Benchmark for CsNb4Cl11 (Pmma)

Volume. Calculations give 23.3 Å³/atom with r2SCAN+rVV10 and 24.5 Å³/atom with r²SCAN. Measurements give 23.32 Å³/atom (diffraction).